formula, space group, system, theory, remark, result, measured
Hf3PbO8 (hafnium lead oxide), "Immm, no. 71", -1% equibiaxial strain in (001), PBEsol, -, "strain energy 4.148 meV/atom; average in-plane normal stress (+ tensile, − compressive) -5.272 GPa", -
BaCaAs2 (barium calcium arsenide), "P-6m2, no. 187", -1% [1-100] uniaxial strain, PET-OMat-S+D3(BJ) (machine-learned potential), without LO-TO splitting, ω_max(Γ) 206 cm^-1, -
intermetallic Rh2AgIn, "P4/mmm, no. 123", -, HSE03, -, cell volume per atom 16.1 A^3/atom, -
Sr6HfO8 (strontium hafnium oxide), "Fm-3m, no. 225", -, r2SCAN+rVV10, -, cell volume per atom 17.2 A^3/atom, -
NaSnS2, R-3m, -, HSE06, -, DOS near EF (about ±0.2 eV) 0.474 states/eV per atom; Fermi velocity averaged over the Fermi surface 3.857 10⁵ m/s, -
Gd2O3 (gadolinium oxide), "C2/m, no. 12", at the lattice parameters of In2O3, PBEsol, -, lowest Γ-point phonon frequency excluding acoustic modes (imaginary reported as negative) 51.02 cm^-1, -
TiMoGe4 (titanium molybdenum germanide), "F222, no. 22", -, r2SCAN, -, EPC constant λ 0.462; electronic mean free path ℓ at 300 K 4.524 nm, -
Se4Te2VW2, "P3m1, no. 156", -, PBEsol+SOC, -, DOS near EF (about ±0.2 eV) 0.261 states/eV per atom; maximum local spin moment 0.763 μ_B; maximum absolute m_orb over all atomic sites 0.015 μ_B, -
CsTlIn2I4 (cesium thallium indium iodide), "P2/m, no. 10", +0.5% [010] uniaxial strain, LAK, -, calculated Eg (direct) 2.427 eV, -
ILi2O6Y, "R-3, no. 148", at 4 GPa, r2SCAN, -, static relative permittivity 12.3, -
KGaSnS4, I-4, -, CAM-B3LYP, -, calculated bandgap 6.22 eV, "KGaSnS4 (cubic, Pa-3): band gap = 2.1 eV"
RbKSe (rubidium potassium selenide), "F-43m, no. 216", -, PET-OMat-S (machine-learned potential), -, cell volume per atom 41.9 A^3/atom, -
intermetallic ScZrGa, "I4mm, no. 107", at the lattice parameters of ScZrAl, r2SCAN, -, calculated bandgap 0.00 eV, -
HfZr3N4, Pmmm, -, PET-MAD-S 1.6 (machine-learned potential), -, G_VRH 131.2 GPa; Young's modulus E in the Hill approximation 326.1 GPa; Hill-averaged Poisson ratio 0.242; longitudinal wave speed cL in a polycrystal 6.635 km s⁻¹; vt (polycrystal) 3.870 km s⁻¹; θD^el 557.6 K, -
Al3NiPd2Rh3Zn3, "Imm2, no. 44", -, MACE-MPA-0 (machine-learned potential), -, formation energy per atom -0.72 eV atom⁻¹, -
O2Se, "P212121, no. 19", -, r2SCAN, -, lowest Γ-point phonon frequency excluding acoustic modes (imaginary reported as negative) 44.73 cm^-1, -
CsHgInBr6 (cesium mercury indium bromide), "P312, no. 149", -, PET-MAD-S 1.6 (machine-learned potential), -, incompressibility 18 GPa, -
Cu2GeSe3TeZn, "P1, no. 1", -, PBEsol, -, cell volume per atom 22.6 A^3/atom, -
AlN (aluminum nitride), "P42/mnm, no. 136", +1.5% [110] uniaxial strain, SCAN, -, cell volume per atom 10.9 A^3/atom, unstrained AlN (P63mc): volume = 10.43 Å³/atom (diffraction)
Br2CaCl4SbTl, "C2, no. 5", -3% [001] uniaxial strain, PBEsol, without LO-TO splitting, ω_max(Γ) 235 cm^-1, -
intermetallic TiIrRhCu, "Pmmm, no. 47", -, HSE06, -, calculated bandgap 0.00 eV, -
intermetallic Co2PdPt5, "I4/mmm, no. 139", "uniaxial ε_[001] = +2.4%, ε⊥ = 0", r2SCAN, -, net magnetic moment μ 0.78 μB/atom, -
beta-AgAlO2, -, +1.5% [001] uniaxial strain, SCAN0, -, calculated Eg (direct) 3.582 eV, -
AgCuLa2Mg2P4, "Cm, no. 8", -, HSE12, -, cell volume per atom 21.4 A^3/atom, -
intermetallic Hf2RhAu3, "P4mm, no. 99", -, PBEsol, -, DOS near EF (about ±0.2 eV) 0.450 states/eV per atom, -
BrF4I3Rb4, "Amm2, no. 38", -, r2SCAN, -, formation energy per atom -2.00 eV atom⁻¹, -
FeWF6 (iron tungsten fluoride), "Fm-3m, no. 225", -, PBEsol, -, G_VRH 24.51 GPa; Young's modulus E in the Hill approximation 67.41 GPa; second-order elastic constant C11 168.1 GPa; second-order elastic constant C12 50.71 GPa; second-order elastic constant C44 12.39 GPa; maximum local spin moment 3.507 μ_B, -
Mg5Se4Te, "R3m, no. 160", -, PET-OMat-S (machine-learned potential), -, lowest Γ-point phonon frequency excluding acoustic modes (imaginary reported as negative) 28.95 cm^-1, -
Pb2Si, I-4m2, -, HSE06, without LO-TO splitting, ω_max(Γ) 295 cm^-1, -
As2ClLuO4, "P4/mmm, no. 123", at the lattice parameters of LuSb2O4Cl, HSE06, -, average nearest-neighbor distance 2.264 angstrom; mean As-site bond distance (CN = 4) 2.068 angstrom, -
PbBiVO5 (lead bismuth vanadium oxide), "P-1, no. 2", -, HSE06, -, calculated Eg (direct) 4.066 eV, -
ZrZnAg2, I-4m2, -, r2SCAN, -, cell volume per atom 17.5 A^3/atom, -